First-principles data

With r2SCAN+rVV10, we obtain for scheelite-type SrMoO4 [I41/a] a volume of 14.4 Å^3/atom. Experiment gives it a volume of 14.55 Å³/atom (diffraction).

Calculations on CoSb₂O₃Br₂ [No. 2] with r2SCAN+U+rVV10 yield a volume of 20.3 Å^3/atom.

With DFT-PBE, we obtain for NbGa4 [P4/nmm] a volume of 16.7 Å^3/atom.

With DFT-HSE06, we obtain for Pa₂KCsSe₆ [No. 187] a calculated E_gap of 1.32 eV.